Simulation summary

Formula & Space group & System & Method & Remark & Result & measured \\
\hline
beta-GaS & - & +3% [11$\bar{2}$0] uniaxial strain, lateral dimensions fixed & SevenNet-0+D3(BJ) (machine-learned potential) & - & frequency of the lowest Γ-point optical mode (negative values denote imaginary frequencies) 24.03 cm^-1 & - \\
hexagonal ordered W$_{0.25}$Mo$_{0.75}$Se$_{2}$ & P$\bar{6}$m2 & - & PET-OMAD-S+D3(BJ) (machine-learned potential) & - & frequency of the lowest Γ-point optical mode (negative values denote imaginary frequencies) 21.92 cm^-1 & - \\
tetragonal HgZn$_{8}$ & I4/mmm & - & r²SCAN & - & frequency of the lowest Γ-point optical mode (negative values denote imaginary frequencies) 45.68 cm^-1 & - \\
Zr2RuSi2 & Immm & +0.5% uniaxial strain along [001] & PBEsol & - & frequency of the lowest Γ-point optical mode (negative values denote imaginary frequencies) 146.7 cm^-1 & - \\
tetragonal Li$_{2}$O & P4$_{2}$/mnm & - & PBEsol & - & frequency of the lowest Γ-point optical mode (negative values denote imaginary frequencies) 148.8 cm^-1; average ε$_{∞}$ 3.069; directionally averaged long-wavelength refractive index 1.752; extraordinary minus ordinary refractive index -0.143 & Li2O (Fm-3m): electronic permittivity 2.68 (infrared reflectivity), refractive index 1.644 (at 589 nm, handbook value) \\
orthorhombic Li$_{2}$CdI$_{4}$ & Cmmm & - & r2SCAN+D3(BJ) & - & frequency of the lowest Γ-point optical mode (negative values denote imaginary frequencies) 48.98 cm^-1; average ε$_{∞}$ 4.307; directionally averaged long-wavelength refractive index 2.075 & - \\
InGa2AlAs4 & Pmm2 & +1.6% biaxial strain in the (100) plane & SOGGA & - & frequency of the lowest Γ-point optical mode (negative values denote imaginary frequencies) 50.80 cm^-1 & - \\
Ge4SSe3 & R-3m & - & PBEsol & - & frequency of the lowest Γ-point optical mode (negative values denote imaginary frequencies) -81.78 cm^-1 & - \\
cubic HfAuPtZn & F$\bar{4}$3m & - & PBEsol & - & frequency of the lowest Γ-point optical mode (negative values denote imaginary frequencies) 73.08 cm^-1 & - \\
rhombohedral ordered Mg$_{0.25}$Hg$_{0.5}$Zn$_{0.25}$Se & R3m & - & r²SCAN & - & frequency of the lowest Γ-point optical mode (negative values denote imaginary frequencies) 19.54 cm^-1 & - \\
HfNi2Si2 & I4/mmm & - & N12 & - & frequency of the lowest Γ-point optical mode (negative values denote imaginary frequencies) 147.6 cm^-1 & - \\
orthorhombic ordered AlP$_{0.2}$As$_{0.2}$Sb$_{0.6}$ & Imm2 & at 3 gigapascals & PBEsol & - & frequency of the lowest Γ-point optical mode (negative values denote imaginary frequencies) 45.72 cm^-1 & - \\
rhombohedral K$_{3}$RbBeP$_{2}$ & R3m & - & r2SCAN+D3(BJ) & - & frequency of the lowest Γ-point optical mode (negative values denote imaginary frequencies) 53.60 cm^-1; average ε$_{∞}$ 4.008; directionally averaged long-wavelength refractive index 2.002 & - \\
AlGa3N4 & Pmm2 & - & r²SCAN & - & frequency of the lowest Γ-point optical mode (negative values denote imaginary frequencies) 152.8 cm^-1; average ε$_{∞}$ 5.121; directionally averaged long-wavelength refractive index 2.263 & - \\
hexagonal VSe & P6$_{3}$/mmc & -2.4% isotropic strain within the (0001) plane & MACE-MPA-0 (machine-learned potential) & not the ground state & frequency of the lowest Γ-point optical mode (negative values denote imaginary frequencies) 158.9 cm^-1 & - \\
L12 Pt3Ag & Pm-3m & +2.4% biaxial strain in the (001) plane, other dimensions held & HSE06 & - & frequency of the lowest Γ-point optical mode (negative values denote imaginary frequencies) 106.4 cm^-1 & - \\
trigonal La$_{4}$Y$_{2}$O$_{9}$ & P3m1 & - & PET-OMAD-S (machine-learned potential) & - & frequency of the lowest Γ-point optical mode (negative values denote imaginary frequencies) -33.64 cm^-1 & - \\
tetragonal Ag$_{2}$CdZrS$_{4}$ & I$\bar{4}$2m & - & HSE06 & - & frequency of the lowest Γ-point optical mode (negative values denote imaginary frequencies) 41.52 cm^-1 & - \\
tetragonal MoIrZn & P4mm & - & PET-OMAD-S (machine-learned potential) & - & frequency of the lowest Γ-point optical mode (negative values denote imaginary frequencies) 75.25 cm^-1 & - \\
tetragonal ordered LaRuGe$_{0.5}$Si$_{0.5}$ & P4mm & - & PBEsol & - & frequency of the lowest Γ-point optical mode (negative values denote imaginary frequencies) 97.24 cm^-1; phonon contribution to the basal-plane electrical resistivity at 300 K 58.68 micro-ohm cm; e-ph resistivity at 300 K (I ∥ c) 39.17 micro-ohm cm; λ$_{e}$-ph 0.477; electronic mean free path ℓ at 300 K 3.211 nm & - \\
monoclinic WMo$_{5}$ & C2/m & - & r²SCAN & - & frequency of the lowest Γ-point optical mode (negative values denote imaginary frequencies) 145.8 cm^-1 & - \\
orthorhombic Au$_{3}$Cu$_{5}$ & Cmmm & +2.4% isotropic strain within the (001) plane & r²SCAN & - & frequency of the lowest Γ-point optical mode (negative values denote imaginary frequencies) 65.03 cm^-1 & - \\
trigonal Ga$_{3}$PAs$_{2}$ & P3m1 & - & r²SCAN & - & frequency of the lowest Γ-point optical mode (negative values denote imaginary frequencies) 60.70 cm^-1; average κ$_{L}$ at 300 K 36.89 W m⁻¹ K⁻¹; 300 K lattice thermal conductivity (LTC) transverse to the c axis 38.58 W m⁻¹ K⁻¹; κ$_{L}$,c(300 K) 33.52 W m⁻¹ K⁻¹; orientation-averaged phonon thermal conductivity at 300 K for isotopically pure material 37.81 W m⁻¹ K⁻¹ & - \\
hexagonal YAgO$_{2}$ & P6$_{3}$/mmc & - & PBEsol & - & frequency of the lowest Γ-point optical mode (negative values denote imaginary frequencies) 30.42 cm^-1; average ε$_{∞}$ 5.141; directionally averaged long-wavelength refractive index 2.267; extraordinary minus ordinary refractive index -0.079 & - \\